First-principles data

We ran DFT-PBE on the (11-20) surface of PbSnSSe [R3m] (6.4 Å film) and found that its EA is 3.91 eV.
When the (111) face of awaruite (Ni3Fe) (8.1 Å film) is calculated with DFT-PBEsol, the net spin moment is 1.21 Bohr magnetons per atom.
When Ga2AlInS6 [R3] is calculated with revPBE+D3(BJ), the mean atomic volume is 18.5 A^3/atom.
When a sheet of AsSbBr3I3 is calculated with DFT-r2SCAN, the unit-cell parameter a is 7.464 Å, the b-axis lattice constant is 7.462 Å, the mean NN distance is 2.595 Å, the z_max − z_min of the atomic positions is 3.482 Å and the mean shortest distance from Br to any other atom is 2.406 Å.
When a sheet of BiOCl is calculated with HSE06@PBE, the theoretical band gap Eg is 3.79 eV.
We ran RPBE on the neutral O vacancy in KNa2AuO2 [Pnnm] (24-atom cell, from the pure elements) (remark: doubtful: it includes the strain energy of another functional's geometry) and found that its ΔEf is 3.11 eV.
We ran MS2 on a sheet of WS2 [P63/mmc] (3 layers) (remark: doubtful: it includes the strain energy of another functional's geometry) and found that its cleaving energy is -0.07 J/m².
When a sheet of Sb2Se2Te [R-3m] (2 layers) is calculated with PBEsol+D3, the EA is 4.67 eV.
We ran DFT-PBEsol on a C-on-N substitution (next to 3 Si) in Zr3Si3N8 [R3] (1 in 16) and found that its total spin moment ms of the cell is 0.999 μB and its maximum spin magnetic moment on a single atom is 0.335 μB.
We ran PBE+D3(BJ) on a Sb-on-S substitution (site 1 of 4) in TaW3S8 [P-6m2] (12.5% Sb) and found that its DOS within ~0.4 eV of EF is 0.298 states/eV per atom.
When vacancy-ordered double perovskite Cs2PtBr6(110) surface [Fm-3m] (7.8 Å film) is calculated with DFT-r2SCAN, the mean NN distance is 2.757 Å, the slab thickness between the outermost nuclei is 7.167 Å and the shortest interatomic distance is 2.480 Å.
We ran DFT-r2SCAN on YSc2In2N5 [C2/m] and found that its directional harmonic mean hole mass ⟨1/mh*⟩⁻¹ is 0.680 m₀.
We ran DFT-PBEsol on the neutral S vacancy (site 3 of 4) in Cd2ZnS2Se [P3m1] (36-atom cell) and found that its mean radial displacement of the defect's first coordination shell (positive outward) is 0.069 Å and its largest displacement of a host atom is 0.831 Å.
When a sheet of CdTeMoO6 [P-421m] (1 layer) is calculated with TPSS (remark: doubtful), the directional harmonic mean hole mass ⟨1/mh*⟩⁻¹ is 7.846 m₀.
We ran DFT-PBE on the neutral Mg vacancy in MgZnO2 [Pmn21] (under +0.8% of biaxial strain in the (001) plane ({0001} on the underlying hexagonal axes), 32-atom cell) and found that its mean radial displacement of the defect's first coordination shell (positive outward) is 0.279 Å and its largest displacement of a host atom is 0.448 Å.
When a (110) film of Mo (about 9 Å thick, with W for the outermost Mo) is calculated with DFT-PBE, the DOS within ~0.2 eV of EF is 0.778 states/eV per atom.
When a neutral N self-interstitial in Hf2N2S [Immm] (25-atom cell) is calculated with DFT-r2SCAN, the total spin moment ms of the cell is 1 μB and the maximum spin magnetic moment on a single atom is 0.322 μB.
When a P-on-S substitution (site 1 of 3) in Mo2S3Se [P-3m1] (1 in 18) is calculated with PET-OMat-S+D3(BJ) (machine-learned potential), the ΔE_sub is 1.55 eV.
We ran DFT-PBEsol on the (010) surface of Ni2GaBi [Pmc21] (18.0 Å film) and found that its mean NN distance is 2.432 Å, its slab thickness between the outermost nuclei is 16.65 Å and its shortest interatomic distance is 2.359 Å.
We ran DFT-PBEsol on Ca4As2Se [P-6m2] (remark: doubtful) and found that its CBM effective mass is 0.18 m₀.
We ran optB88-vdW on the (010) surface of Hf2NiCu [Amm2] (6.4 Å film) and found that its DOS within ~0.2 eV of EF is 1.026 states/eV per atom.
When alpha-LiFeO2-type LiInO2(110) surface (6.1 Å film) is calculated with HSE06@PBE, the VBM depth below vacuum is 6.67 eV.
When the (11-20) surface of Si2CGe [P3m1] (8.7 Å film) is calculated with DFT-PBE, the DOS within ~0.2 eV of EF is 0.177 states/eV per atom.
When CaO is calculated with MACE-MPA-0+D3(BJ) (machine-learned potential), the mean atomic volume is 13.7 A^3/atom. Experiment gives it a volume of 13.92 Å³/atom (300 K, diffraction).
When Zn substituting for In (site 1 of 2) in InGaAs2 [P3m1] (1 in 8) is calculated with DFT-r2SCAN, the unit-cell parameter a is 4.116 Å, the cell length c is 13.70 Å, the average distance from the dopant site to its 4 nearest neighbors is 2.441 Å and the ΔV_atom/V_atom is -1.847 %.
When the (11-20) surface of NaYS2 [R-3m] (6.0 Å film) is calculated with HSE06@PBE, the theoretical band gap Eg is 2.88 eV. In the lab, NaYS2 (R-3m) shows a band gap of 4.01 eV (doped, band edge in photoluminescence excitation).
When In5GaBAlP8 [Pm] is calculated with PET-OMAD-S (machine-learned potential), the formation energy per atom is -0.17 eV/atom.
We ran DFT-PBEsol on LiC [Immm] and found that its unit-cell parameter a is 3.588 Å, its b-axis lattice constant is 4.832 Å, its cell length c is 5.341 Å, its volumetric mass density is 1.360 g/cm3, its mean NN distance is 1.727 Å and its shortest interatomic distance is 1.258 Å. In experiments on LiC (Immm), a = 3.652, b = 4.831, c = 5.434 Å (diffraction, on the paper's own axes) and the density is 1.3 g/cm³ (orthorhombic).
We ran DFT-PBE on the (001) surface of CrB-type SrSi [Cmcm] (10.1 Å film) (remark: doubtful) and found that its DOS within ~0.2 eV of EF is 0.338 states/eV per atom.
We ran SCAN on LaYS3 [P3m1] (remark: doubtful: it includes the strain energy of another functional's geometry) and found that its formation energy per atom is -2.38 eV/atom.
When a Lu-on-Ba substitution in BaCaF4 [R-3m] (1 in 4) is calculated with PBE+D3(BJ), the total spin moment ms of the cell is 0.998 μB and the maximum spin magnetic moment on a single atom is 0.032 μB.
We ran DFT-r2SCAN on Li4SeSO8 [P-1] (remark: doubtful) and found that its directional harmonic mean hole mass ⟨1/mh*⟩⁻¹ is 8.618 m₀.